formula, symmetry, system, functional, result, experiment
MgZn3O4, Cm, +1.8% shear strain between [010] and [100], HSE06@PBE, computed smallest direct gap 3.107 eV, "MgZn3O4 (alloy, P63mc): band gap 3.83 eV (film, optical absorption)"
Pb3ZrTi2O9, P4mm, +2.25% biaxial strain in the (001) plane, PBE+U, hole effective mass (harmonic mean over directions) 0.579 m_0, -
MoSi2C3, #156, -, rev-vdW-DF2, computed energy band gap 0.0 eV, -
ZrSi2O6, #21, under biaxial strain of +1.2% in the (001) plane, LDA, CBM effective mass 0.59 m_0, -